Computed values

compound, space group, system, method, remark, result, measured
Pb2Zn2SeSTe2, Pm, -, hybrid DFT (HSE06), -, lowest zone-centre optic mode frequency (negative when imaginary) 34.72 cm⁻¹, -
Cd2SiGePAs3, "P1, triclinic", -, DFT-PBEsol, -, lowest zone-centre optic mode frequency (negative when imaginary) 46.67 cm⁻¹, -
Ni5Sc, "F-43m, cubic", +0.8% (111) biaxial strain, PET-OMAD-S (machine-learned potential), -, lowest zone-centre optic mode frequency (negative when imaginary) 98.75 cm⁻¹, -
In2NiAgAu2, "C2, monoclinic", +1% (010) biaxial strain, PET-OMat-S (machine-learned potential), -, lowest zone-centre optic mode frequency (negative when imaginary) 29.72 cm⁻¹, -
Ca3Al2As4, C2/c, -1.2% biaxial strain in the (010) plane, PET-MAD-S 1.6 (machine-learned potential), -, lowest zone-centre optic mode frequency (negative when imaginary) 85.34 cm⁻¹, -
Li2NaP, "R3m, rhombohedral", -, DFT-PBEsol, doubtful, lowest zone-centre optic mode frequency (negative when imaginary) 129.1 cm⁻¹, -
La3MnSb, P4mm, -, hybrid DFT (HSE06), -, lowest zone-centre optic mode frequency (negative when imaginary) -131.5 cm⁻¹, -
In2Zn, "I4/mcm, tetragonal", -, DFT (r2SCAN), -, lowest zone-centre optic mode frequency (negative when imaginary) 49.27 cm⁻¹, -
PtZnCa2N, "P4/mmm, tetragonal", -, DFT-PBEsol, -, lowest zone-centre optic mode frequency (negative when imaginary) 22.54 cm⁻¹, -
dimanganese boride (Mn2B), "I4/mcm, tetragonal", +1% (100) biaxial strain, DFT (r2SCAN), -, lowest zone-centre optic mode frequency (negative when imaginary) 215.6 cm⁻¹, -
SnCuAg, "I4/mmm, tetragonal", -, DFT-PBEsol, -, lowest zone-centre optic mode frequency (negative when imaginary) 66.40 cm⁻¹, -
Al4GaN5, "R3m, rhombohedral", -, DFT-PBEsol, -, "lowest zone-centre optic mode frequency (negative when imaginary) 109.2 cm⁻¹; average high-frequency dielectric constant 4.861; average lattice thermal conductivity at 300 K 125.1 W/(m·K); basal-plane (⊥ c) lattice thermal conductivity at T = 300 K 158.6 W/(m·K); isotopically pure lattice thermal conductivity κ_pure at 300 K, averaged over x, y and z 129.3 W/(m·K); zero-frequency electronic refractive index (directional average) 2.205", -
CaCu2SiSe4, "I-42m, tetragonal", -, DFT (r2SCAN), -, lowest zone-centre optic mode frequency (negative when imaginary) 38.89 cm⁻¹, -
HfAu2Cl2Br4, "C2/m, monoclinic", -, DFT (r2SCAN), -, lowest zone-centre optic mode frequency (negative when imaginary) -27.24 cm⁻¹; average high-frequency dielectric constant 3.743; zero-frequency electronic refractive index (directional average) 1.935, -
germanium monoselenide (GeSe), "R-3m, rhombohedral", -, BEEF-vdW, doubtful: it relaxed to a cell whose proportions differ from the given one's by over 8%, lowest zone-centre optic mode frequency (negative when imaginary) 46.63 cm⁻¹, -
Al2Ti3, "R-3m, rhombohedral", -, EAM (force field), -, lowest zone-centre optic mode frequency (negative when imaginary) 151.9 cm⁻¹, -
Cu2NiSc3, "Cmmm, orthorhombic", "+3% (001) biaxial strain, out-of-plane dimension fixed", PET-OMat-S (machine-learned potential), -, lowest zone-centre optic mode frequency (negative when imaginary) 35.79 cm⁻¹, -
InNb4C2P, "P-6m2, hexagonal", -, DFT-PBEsol, -, "lowest zone-centre optic mode frequency (negative when imaginary) 76.56 cm⁻¹; basal-plane resistivity due to electron-phonon scattering at 300 K 20.69 μΩ-cm; ρ_c (phonon-limited, 300 K) 47.00 μΩ-cm; EPC constant λ 0.460; electron mean free path λ (300 K) 5.870 nm", -
2H-tin(IV) sulfide, "P-3m1, trigonal", uniaxial strain ∥ [11-20]: +0.8%, rev-vdW-DF2, -, "lowest zone-centre optic mode frequency (negative when imaginary) 190.8 cm⁻¹; average lattice thermal conductivity at 300 K 9.059 W/(m·K); basal-plane (⊥ c) lattice thermal conductivity at T = 300 K 12.51 W/(m·K); κ_L,c(300 K) 2.158 W/(m·K); isotopically pure lattice thermal conductivity κ_pure at 300 K, averaged over x, y and z 9.226 W/(m·K)", "SnS2 (P-3m1): thermal conductivity 3.45 W/(m K) (nanostructure, 16 nm, in the basal plane, 295 K, microfabricated thermoelectric measurement platform)"
Al2PSb, "R3m, rhombohedral", -, DFT-PBEsol, -, lowest zone-centre optic mode frequency (negative when imaginary) 41.37 cm⁻¹, -
MoCr2Nb2Ta, "Cmmm, orthorhombic", -, hybrid DFT (HSE06), -, lowest zone-centre optic mode frequency (negative when imaginary) 77.25 cm⁻¹, -
YScAu2Ge2, P3m1, -0.8% biaxial strain in the (0001) plane, DFT-PBEsol, -, lowest zone-centre optic mode frequency (negative when imaginary) 71.33 cm⁻¹, -
CoHf4P, "I422, tetragonal", -, PET-OMat-S (machine-learned potential), -, lowest zone-centre optic mode frequency (negative when imaginary) -26.43 cm⁻¹, -
K2AlF6, P-3m1, -, BEEF-vdW, -, lowest zone-centre optic mode frequency (negative when imaginary) 60.27 cm⁻¹, -